PBE run on SrPbTiSnO6 [P42/mmc, no. 131] finished: formation energy per atom = -2.25 eV/atom
PBEsol run on CdCoF4 [Cmmm, no. 65], magnetic ordering: ferromagnetic finished: magnetization M = 0.50 Bohr magnetons per atom
PET-OMAD-S (machine-learned potential) run on BaCaPd4As4 [I4/mmm, no. 139] finished: mean atomic volume = 19.7 Å³/atom
PBE run on Ge2Bi2Te5 [Cm, no. 8], under biaxial strain of -0.8% in the (001) plane finished: longest Ge–neighbour distance in the first coordination sphere = 3.437 angstrom, relative change in the (001) interplanar spacing = 0.383 %
PBEsol run on CaSi2 (calcium disilicide) [Fm-3m, no. 225] finished: average DOS within approximately ±0.2 eV of the Fermi level = 0.436 states/eV per atom, average v_F = 6.110 10⁵ m/s, energy per atom referenced to the R-3m structure = 867.5 meV/atom
LDA run on WMoO4 [P-6m2], -3% biaxial strain in the (0001) plane finished: electron effective mass = 0.64 mₑ
PET-MAD-S 1.6 (machine-learned potential) run on vacancy-ordered double perovskite cesium hexachlorostannate(IV) [Fm-3m, no. 225] finished: polycrystalline P-wave velocity = 2.453 km s⁻¹, v_t (polycrystal) = 1.421 km s⁻¹, elastic-constant Debye temperature T_D = 148.0 K
PET-OMAD-S (machine-learned potential) run on Be3Zn3SSe5 [P3m1, no. 156] finished: formation energy per atom = -0.73 eV/atom
r2SCAN run on LaCrSb3 (lanthanum chromium triantimonide) [Pbcm, no. 57] finished: average DOS within approximately ±0.4 eV of the Fermi level = 0.444 states/eV per atom, spin polarisation of the electronic states near the Fermi level = 15.22 %, maximum local spin moment = 3.224 Bohr magnetons; vs lab value: ordered moment 1.91 μB (single crystal, for Cr, 10 K, neutron diffraction)
revPBE run on NiRu [P4/mmm, no. 123] finished: mean atomic volume = 12.6 Å³/atom
PBE run on Pt2Ru2GeSi [R3m, no. 160] finished: average DOS within approximately ±0.4 eV of the Fermi level = 0.743 states/eV per atom
PBEsol run on AgLiCuS2 [I-4m2, no. 119], pressure: 2 GPa finished: cell length a = 3.601 angstrom, unit-cell edge length c = 11.68 angstrom, calculated density = 5.320 g/cc, average nearest-neighbor distance = 2.423 angstrom, smallest first-neighbour distance of lithium = 2.289 angstrom, longest Li–neighbour distance in the first coordination sphere = 2.546 angstrom
SevenNet-0 (machine-learned potential) run on Sr2SeSO2 [R3m, no. 160] finished: mean atomic volume = 23.0 Å³/atom
HSE06@PBE run on ordered W0.5Mo0.5S2, nanosheet, uniaxial Δa/a_0 = +2%, with a the shortest lattice vector finished: IP = 6.03 eV
WC run on Ta2O5 (tantalum(V) oxide) [Pbam, no. 55], under biaxial strain of -3% in the (001) plane finished: computed E_gap = 2.96 eV; vs lab value: Ta2O5 (phase not stated): band gap 4.0 eV (n-type)
PBE run on ZrNbN2 [P4/mmm, no. 123], ε = -3% along [110], all other strain components zero (remark: doubtful) finished: ΔE vs. the undeformed cell = 21.20 meV/atom
PBE+D3(BJ) run on SnSbCl [P3m1, no. 156] finished: computed E_gap = 0.00 eV
SCAN run on LaYLu2O6 [Pm, no. 6] (remark: doubtful: it includes the strain energy of another functional's geometry) finished: formation energy per atom = -3.82 eV/atom
PBEsol run on HfZrSe4, sheet, +2.4% uniaxial strain in its plane, at right angles to a shortest lattice vector finished: hole effective mass (harmonic mean over directions) = 0.161 mₑ, ΔE vs. the undeformed cell = 4.471 meV/atom, uniaxial stress as force per unit width (positive for tension) = 1.546 N/m
HSE03 run on NaCuH2S2 [Pccm, no. 49], (010)-plane biaxial strain: +1%, cell clamped out of plane finished: computed E_gap = 2.79 eV
PBEsol run on ZrPCl [P-4m2, no. 115] finished: frequency of the lowest Γ-point optical mode (negative values denote imaginary frequencies) = -50.24 1/cm
PET-OMat-S (machine-learned potential) run on MnFeNi [P3m1, no. 156] finished: mean atomic volume = 10.7 Å³/atom
PBE run on Hf3Se5Te, nanosheet, ε = +1.6% along the shortest lattice translation, zero transverse strain finished: E_vac − E_CBM = 4.86 eV
AM05 run on C15 TaV2 [Fd-3m, no. 227] finished: frequency of the lowest Γ-point optical mode (negative values denote imaginary frequencies) = 158.1 1/cm